Calculated properties

crystal	symmetry	case	method	result	expt.
(10-11)-oriented La2Pd3Si surface	R-3m	-	r2SCAN	work function 2.71 eV	-
BaAl(BO3)F2	P-62c	-	r2SCANh	calculated least direct gap 8.31 eV; calculated band gap with spin-orbit coupling 8.18 eV; density 4.50 g/cm³; energy above competing phases -20 meV/atom	optical gap 7.52 eV (UV absorption edge)
NbSbAs2O8	Pc	spin-restricted	r2SCAN+rVV10	density 5.33 g/cm³; cohesive energy 4.99 eV/atom	-
ordered ZnSnSb1.5P0.5	C2	temperature: 600, carriers: electrons, doping: 19	strained cells' stresses (r2SCAN+rVV10)	longitudinal modulus, as AMSET was given it 96 GPa	-